Lattice constant c, by material and method

CaZnC2O6 (R-3): expt.: 16.029 Å (minrecordite) | calculated: r2SCAN meta-GGA 16.01 Å; DFT (PBEsol) 15.92 Å
Cs3Fe2F9 (P63/mmc): expt.: 14.805 Å (diffraction); 14.82 Å (Cs3Fe2F9 type) | calculated: PBE+U 15.3 Å
DyNi4As2 (P42/mnm): expt.: 3.76 Å (X-ray diffraction) | calculated: DFT (PBE) 3.78 Å
YTe2 (P4/nmm): expt.: 8.912 Å (Cu2Sb type) | calculated: r2SCAN meta-GGA 8.889 Å
NdNi4B (P6/mmm): expt.: 6.941 Å (diffraction); 6.969 Å (298 K) | calculated: DFT (PBE) 6.978 Å
ScMnGe (P-62m): expt.: 3.946 Å | calculated: DFT (PBEsol) 3.857 Å; r2SCAN meta-GGA 3.881 Å
ThCr2Si2-type TbFe2Ge2: expt.: 10.446 Å (CeAl2Ga2 type); 10.479 Å (ThCr2Si2 type, powder, X-ray diffraction) | calculated: DFT (PBEsol) 9.833 Å
Ba3N (P63/mcm): expt.: 7.05 Å (293 K); 7.05 Å (experimental cell) | calculated: DFT (PBEsol) 6.923 Å; DFT (PBE) 7.057 Å
Li2SiF6 (P321): expt.: 4.558 Å (trigonal, X-ray diffraction); 4.56 Å (hexagonal) | calculated: r2SCAN meta-GGA 4.506 Å; HSE06 hybrid DFT 4.572 Å
BS (R3m): expt.: 20.412 Å (rhombohedral, gamma-GaS type, hexagonal setting, powder X-ray diffraction) | calculated: r2SCAN+rVV10 20.62 Å
EuPtGe3 (I4mm): expt.: 10.062 Å (293 K, Guinier powder XRD); 10.115 Å (powder X-ray diffraction) | calculated: DFT (PBEsol) 9.951 Å
CeRu2P2 (I4/mmm): expt.: 10.134 Å | calculated: r2SCAN meta-GGA 9.741 Å; DFT (PBEsol) 9.642 Å
LaCuIn (P-62m): expt.: 4.28 Å (X-ray diffraction) | calculated: r2SCAN meta-GGA 4.243 Å
kesterite Cu2ZnGeS4 (I-4): expt.: 10.51 Å (X-ray diffraction); 10.511 Å (295 K, neutron powder Rietveld refinement) | calculated: PBE0 10.55 Å; DFT-LDA 10.38 Å; r2SCAN meta-GGA 10.53 Å; DFT (PBE) 10.65 Å; HSE06 hybrid DFT 10.56 Å
alpha-cristobalite GeO2 (P41212): expt.: 7.06 Å (α-cristobalite type) | calculated: DFT (PBEsol) 7.185 Å; HSE06 hybrid DFT 7.224 Å; DFT (PBE) 7.305 Å; r2SCAN meta-GGA 7.113 Å
D019 Ti3In (P63/mmc): expt.: 4.76 Å (D0_19 (Ni3Sn type), 298 K, X-ray diffraction); 4.78 Å (D0_19 (Ni3Sn type), 298 K, X-ray diffraction) | calculated: r2SCAN meta-GGA 4.773 Å; DFT (PBEsol) 4.729 Å